Calculated properties

When Na2(NH3)H2 in Cm is calculated with r²SCAN+rVV10, the incompressibility is 14 GPa.
We ran HSE06 on Bi3GeVMoO12 in Fdd2 and found that its calculated minimum direct band gap is 3.97 eV.
When Zr2InCSb in R3m is calculated with r2SCAN, the area-weighted mean surface energy from the Wulff construction is 0.74 J/m², the proportion of the equilibrium particle surface occupied by the dominant facet type is 53 %, the equilibrium crystal shape (ECS) flatness is 2.37, the elongation of the Wulff shape is 1 and the 5 nm particle formation energy is -0.520 eV/atom.
We ran r2SCAN on a (0001)-oriented Nb14CoB30 surface in P6/mmm and found that its E_vac − EF is 3.30 eV.
We ran r2SCAN on La3MnSi5 in Fdd2 and found that its formation energy from the elements is -0.70 eV/atom.
When copper(II) tungstate in Cmmm is calculated with r²SCAN+U, the net magnetic moment μ is 0.00 μB/atom.
When Ca2MoH6 in Fm-3m is calculated with r2SCAN, the net magnetic moment μ is 0.22 μB/atom.
When InGaTeO6 in P-31c (no spin) is calculated with r²SCAN+rVV10, the formation energy from the elements is -1.55 eV/atom.
We ran r²SCAN+rVV10 on a (110)-oriented Mg3In4 surface in I4/mmm and found that its E_vac − EF is 4.03 eV.
When Hg2TiTe4 in I-4 is calculated with r²SCAN+rVV10, the formation energy from the elements is -0.30 eV/atom.
We ran r2SCAN on MoCr4C4N in P321 and found that its net magnetic moment μ is 0.00 μB/atom.
We ran PET-MAD, on structures that it relaxed and DFT didn't on a (001)-oriented ZnMn3Sc8O16 surface in P-4m2 (remark: on (001), next to Mn and O) and found that its co-adsorption energy of neighbouring H2 fragments from a machine-learning interatomic potential at its own optimised geometries is 1.08 eV.
When Li2U3V2O15 in I41/amd is calculated with r²SCAN (on a learned potential's structures, which DFT didn't relax again where its forces were small, with any size correction from that potential's own relaxations) (remark: here with no correction for the supercell's size), the hydrogen interstitial migration energy for three-dimensional diffusion is 1.24 eV.
When Zn2PCl in I-42d is calculated with r²SCAN+rVV10, the shear modulus is 18 GPa and the Young's modulus (Y) is 48 GPa.
When Be replacing Al in AlRhBr2Cl4 in C2/c is calculated with r²SCAN+rVV10, against HSE06's band edges, the acceptor ionisation energy (EA − EV) is 1.19 eV and the deepest defect level measured from the nearest band edge is 1.19 eV.
We ran r2SCAN on MnCoB2 in Amm2 and found that its V/N is 8.2 A^3/atom.
When a (111)-oriented Li4Ag11Al surface in I4/mmm is calculated with r2SCAN, the E_vac − EF is 4.11 eV.
We ran r2SCAN on YOs2B2 in Fddd and found that its calculated Eg is 0.00 eV.
When Cd2Al2O5 in Cc is calculated with the study of doping limits (r²SCAN, against HSE06's band edges), the p-type pinning energy relative to the VBM is 0.84 eV and the depth of the n-type pinning level below the bottom of the conduction band is -0.36 eV.
When Sc2ON in R-3m is calculated with r2SCAN, the γ (most stable face and termination) is 1.39 J/m².
We ran HSE06 on Zn2(NH2)F3 in P21 and found that its net magnetic moment μ is 0.00 μB/atom.
We ran r2SCAN on ZnSnP2 in Cm and found that its formation energy from the elements is -0.26 eV/atom. Experiment gives ZnSnP2 (I-42d) a formation enthalpy of -86.6 kJ/mol, or -0.224 eV/atom.
When Mg3PN in Pnma (face: (0 0 1), atoms: as cut) is calculated with a search for surface states (r²SCAN), the calculated surface band gap is 0.35 eV.
When CuScS2 in P3m1 is calculated with r²SCANh, the calculated minimum direct band gap is 2.47 eV and the ρ_calc is 3.94 g cm⁻³. As measured, it has a smallest direct gap of 2.3 eV (optical absorption).
We ran r²SCAN+rVV10 on KAl5O2N4 in I-4m2 and found that its ρ_calc is 3.23 g cm⁻³, its energy relative to the most stable decomposition products is 75 meV per atom and its energy of cohesion is 5.70 eV/atom.
We ran r2SCAN on CaPdIn2 in Cmcm and found that its V/N is 22.7 A^3/atom.
When Hf3NiPt2 in Pnma is calculated with r2SCAN, the calculated Eg is 0.00 eV.
We ran r2SCAN on Ti3SiO in Cmcm and found that its shear modulus is 101 GPa and its Young's modulus (Y) is 256 GPa.
We ran HSE06 on LiGeSeS in P-1 and found that its calculated Eg is 2.44 eV.
When TlCo3S5 in C2/m is calculated with r²SCAN+rVV10, the calculated Eg is 0.00 eV.
We ran r2SCAN on the (101) surface of Cu2BeSiTe3Se in P1 and found that its surface energy is 0.40 J/m².
When anti-Ruddlesden-Popper Sr4Sb2O in I4/mmm is calculated with G0W0 with spin-orbit coupling, the calculated Eg is 1.90 eV.